DFT results

MACE-MPA-0 (machine-learned potential) predicts that LiCu₂F₅ (space group Cmcm) ([001] axis strained uniaxially by +1.2%) has a cell volume per atom of 12.9 Å3/atom.
DFT-PBEsol gives Sn₃Sb₄ (space group P6₃/m) a lattice constant a of 10.39 Å, a unit cell dimension c of 4.196 Å, a density of 7.133 g/cm3, a mean distance to the closest neighbouring atom of 3.120 Å, a minimum first-shell coordination distance d_min of Sn of 3.136 Å and a longest Sn bond length in the first coordination shell of 3.204 Å.
DFT-PBE gives HfSi3C2Ge2 (space group P3m1) (at 8 GPa) a ΔV/V0 of -5.528 %.
DFT (LDA) predicts that ordered Ge₀.₅₆₂₅Si₀.₄₃₇₅ (space group Pm) ((100)-plane biaxial strain: -1.2%) (remark: doubtful: the gap is so narrow that the bands may be crossed or inverted) has a calculated band-gap energy of 0.10 eV.
WC predicts that PbGe (space group F-43m) (+2.25% biaxial strain in the (110) plane) has a mean density of states in a window of roughly ±0.2 eV centred on EF of 0.227 states/eV per atom and an average Fermi velocity of 7.625 10⁵ m/s.
DFT-PBE gives Ti3Sb (space group Pm-3n) a cell volume per atom of 17.8 Å3/atom. Experimentally, Ti3Sb (Pm-3n) has a volume of 17.76 Å³/atom (diffraction).
MACE-MPA-0 (machine-learned potential) gives Ni₃ZnN (space group Pm-3m) a cell volume per atom of 10.7 Å3/atom.
DFT-PBEsol predicts that L12 Fe₃Ga ([001] axis strained uniaxially by +3%) has a calculated band-gap energy of 0.00 eV.
PET-OMat-S (machine-learned potential) predicts that AlVC2 (space group R3m) has a formation energy of 0.14 eV atom⁻¹.
DFT-PBEsol gives TiO₂ (titanium(IV) oxide) (space group P6₃/mmc) a me* of 0.99 m₀. In the lab, TiO2 (anatase, I41/amd) shows an electron mass of 1 m_e (smallest effective mass, slightly oxygen-deficient).
PBE+D3(BJ) gives SnSe₂ (stannic selenide) (space group Pa-3) a cell volume per atom of 25.0 Å3/atom. As measured, SnSe2 (P-3m1) has a volume of 25.73 Å³/atom (diffraction).
PBE+D3(BJ) predicts that ordered W₀.₅Mo₀.₅Se₂ (space group P-6m2) (uniaxial ε_[0001] = -2.25%, ε⊥ = 0) has a strain energy per atom of 2.607 meV/atom and a σ_uniaxial (tensile > 0) of -1.862 GPa.
DFT-PBE predicts that Ti4TeO3 (space group P-6m2) has a mean density of states in a window of roughly ±0.2 eV centred on EF of 0.914 states/eV per atom.
PBE0@PBE predicts that a sheet of InTe (indium(II) telluride) has an electron affinity χ of 3.08 eV.
PET-OMat-S (machine-learned potential) gives Hg3SSeTe (space group Imm2) a cell volume per atom of 31.4 Å3/atom.
DFT (r2SCAN) predicts that InAl2N3 (space group Cmc21) (+0.75% uniaxial strain along [001]) has a calculated band-gap energy of 1.94 eV.
rev-vdW-DF2 predicts that Ge₂Y₂O₅ (space group P-3m1) has a harmonic average of the effective mass of holes over crystal directions of 1.619 m₀.
B3LYP predicts that GaBP₂ (space group P-4m2) has a calculated direct gap Eg,dir of 2.149 eV.
GW (G₀W₀@PBE) predicts that GaAl2PAs2 (space group P3m1) (at 0.5 GPa) has a calculated direct gap Eg,dir of 2.076 eV.
PET-OMat-S (machine-learned potential) gives Ga₂AlSbAs₂ (space group Imm2) a modulus of rigidity (Hill average) of 33.51 GPa, an aggregate Young's modulus Y (VRH) of 83.50 GPa, a polycrystalline Poisson's ratio ν (Hill average) of 0.246, an empirical Vickers hardness estimate of 5.060 GPa, a vL (polycrystal) of 4.602 km s⁻¹ and a shear sound speed (polycrystalline) of 2.671 km s⁻¹.
MACE-MPA-0 (machine-learned potential) gives VSnS₄ (space group Cmmm) a lowest optical phonon frequency at Γ (imaginary shown as negative) of -90.88 cm^-1.
GFN1-xTB (tight binding) gives Si₂CGe (space group P3m1) (+1.6% biaxial strain in (11-20), no Poisson relaxation) a mean density of states in a window of roughly ±0.2 eV centred on EF of 0.068 states/eV per atom, a strain energy per atom of 7.331 meV/atom and a mean in-plane normal stress in the tension-positive convention of 4.277 GPa.
PBE+D3(BJ) gives ordered ZnS₀.₈₇₅Se₀.₁₂₅ (space group Pm) ([010] axis strained uniaxially by +1.5%) a calculated direct gap Eg,dir of 1.812 eV.
DFT-PBEsol gives Ba3Sr3Mn2N6 (space group P-6) (+1.5% biaxial strain in the (0001) plane) a mean density of states in a window of roughly ±0.4 eV centred on EF of 0.453 states/eV per atom, a spin polarization ratio near the Fermi energy of 54.81 %, a largest on-site spin moment of 1.068 μ_B, a strain energy per atom of 1.226 meV/atom and a mean in-plane normal stress in the tension-positive convention of 0.678 GPa.
SevenNet-l3i5 (machine-learned potential) predicts that Zr₂PtCu (space group P4/mmm) has a modulus of rigidity (Hill average) of 27.13 GPa, an aggregate Young's modulus Y (VRH) of 76.14 GPa, an elastic constant C11 of 152.3 GPa, an elastic constant C12 of 120.2 GPa, an elastic constant C13 of 122.8 GPa and an elastic constant C33 of 143.4 GPa.
SevenNet-l3i5 (machine-learned potential) gives Zn2SeTe (space group P3m1) (+3% uniaxial strain along [0001]) a lowest optical phonon frequency at Γ (imaginary shown as negative) of 49.15 cm^-1.
GFN1-xTB (tight binding) gives 3R-tungsten(IV) sulfide (space group R3m) (remark: without LO-TO splitting) a highest optical phonon frequency at Γ of 445 cm^-1. As measured, WS2 (P63/mmc) has a highest zone-centre phonon of 438 cm⁻¹ (at 300 K, by infrared reflectance, on a pressed pellet).
DFT (LDA) gives Fe₅B₂Si (space group I4/mcm) ((001)-plane biaxial strain: -0.8%) a calculated band-gap energy of 0.00 eV. Experimentally, unstrained Fe5B2Si (I4/mcm) has a band gap of 0 eV (metallic, no gap).
SevenNet-0 (machine-learned potential) gives NiCo₂PtAl₂ (space group P-4m2) (remark: doubtful: it relaxed to a cell whose proportions differ from the given one's by over 8%; without LO-TO splitting) a highest optical phonon frequency at Γ of 390 cm^-1.
revPBE predicts that CdTiSi₂O₇ (space group C2) has a cell volume per atom of 11.9 Å3/atom.
AM05 predicts that AlB2-type ScZn₂ (pressurized to 3 GPa) has a calculated band-gap energy of 0.00 eV.
DFT-PBEsol predicts that PtSi₂C₂Sn (space group Imm2) (remark: doubtful: it includes the strain energy of another functional's geometry) has a formation energy of -0.04 eV atom⁻¹.